- Ni2GeSi [P21/m], at 6 GPa: RPBE calculated energy band gap 0.00 eV
- PtS2 (platinum sulfide) [P-3m1]: GFN1-xTB (tight binding) (remark: without LO-TO splitting) top zone-centre optical mode 257 cm^-1; vs experiment: PtS2 (P-3m1): highest zone-centre phonon 343 cm⁻¹ (film, Raman)
- AlP (aluminum phosphide) [P63mc], at 10 GPa: LDA calculated E_g (direct) 2.639 eV; vs experiment: AlP (zincblende, F-43m) at ambient pressure: smallest direct gap 3.63 eV (4 K, optical)
- Sn2Si2CGe3 [Cmm2]: r2SCAN (remark: doubtful: it includes the strain energy of another functional's geometry) formation energy per atom 0.26 eV/atom
- AlB2-type LuB2 [P6/mmm]: PBEsol electronic DOS in a window of about ±0.2 eV centered on the Fermi energy 0.290 states/eV per atom, ⟨v_F⟩ 6.879 10⁵ m/s
- InGaPAs [Pmm2], -0.75% biaxial strain in the (001) plane: LDA wavenumber of the lowest-lying optical phonon at the Brillouin zone centre (negative if imaginary) 63.86 cm^-1
- Co-Pt-Cu compound CoPtCu4 [R-3m]: LDA electronic DOS in a window of about ±0.2 eV centered on the Fermi energy 1.194 states/eV per atom, spin polarization ratio near the Fermi energy -60.85 %, highest spin moment of any atom 1.353 μ_B
- Zr3GeO8 [P-4m2]: rigid-ion Morse (force field) (remark: doubtful; without LO-TO splitting) top zone-centre optical mode 935 cm^-1
- Ge11C [P3m1]: SevenNet-0 (machine-learned potential) isotropic shear modulus μ (Hill approximation) 18.98 GPa, Hill Young's modulus E_H 51.13 GPa, elastic stiffness c11 71.01 GPa, elastic stiffness c12 42.34 GPa, elastic stiffness c13 43.65 GPa, elastic stiffness c33 110.2 GPa
- Y3InS3Se3 [R3m], on the lattice of Bi3InS3Se3: PBE+D3(BJ) calculated E_g (direct) 1.750 eV
- LaYO3 (lanthanum yttrium oxide) [P3m1]: PBEsol calculated E_g (direct) 4.342 eV
- PbSn2C3 [P3m1]: PBEsol (remark: doubtful: the gap is so narrow that the bands may be crossed or inverted) calculated E_g (direct) 0.051 eV
- BN, ultrathin sheet, +2% biaxial strain in its plane: PBEsol ⟨d_NN⟩ 1.475 angstrom, distance between the outermost atomic planes 0.000 angstrom, shortest B–X distance (X in the first shell) 1.475 angstrom, first-shell B bond distance (max.) 1.475 angstrom
- PtNiSi4 (platinum nickel silicide) [R-3m]: PET-OMat-S (machine-learned potential) average volume per atom 14.9 Å³/atom
- trigonal Te [P3121]: SevenNet-0 (machine-learned potential) (remark: doubtful: it relaxed to a cell whose proportions differ from the given one's by over 8%) average volume per atom 33.0 Å³/atom; vs experiment: volume 34.00 Å³/atom (diffraction)
- Sr2HfSnO6 (strontium hafnium tin oxide) [I4/m], at 6 GPa: PBE calculated energy band gap 4.26 eV
- MnZnTe2 (manganese zinc telluride) [R-3m]: PBE magnetic moment per atom 0.96 μ_B/atom
- AlB5P6 [Amm2], at 3 GPa: r²SCAN+rVV10 average volume per atom 15.9 Å³/atom
- wurtzite InN, +1.5% uniaxial strain along [0001]: PET-OMat-S (machine-learned potential) wavenumber of the lowest-lying optical phonon at the Brillouin zone centre (negative if imaginary) 85.15 cm^-1
- IrPd3GeSi3 [Pm]: SevenNet-0 (machine-learned potential) bulk modulus B_0 115 GPa
- ScNbC2 (scandium niobium carbide) [R-3m], +0.5% biaxial strain in the (0001) plane: SevenNet-0 (machine-learned potential) average volume per atom 12.3 Å³/atom
- C [Fd-3m]: r2SCAN (remark: doubtful: the result may have an error that comes from the set-up or the analysis) m_e* 0.38 m_0; vs experiment: electron mass 0.386 m_e (diamond, single crystal, conductivity, time-resolved cyclotron resonance)
- YCl3 (yttrium chloride), ultrathin sheet: rSCAN EA 3.16 eV
- stishovite (SiO2) [P42/mnm], -1.5% uniaxial strain along [100]: PET-OMat-S (machine-learned potential) average volume per atom 8.0 Å³/atom; vs experiment: unstrained SiO2 (P42/mnm): volume 7.75 Å³/atom (diffraction)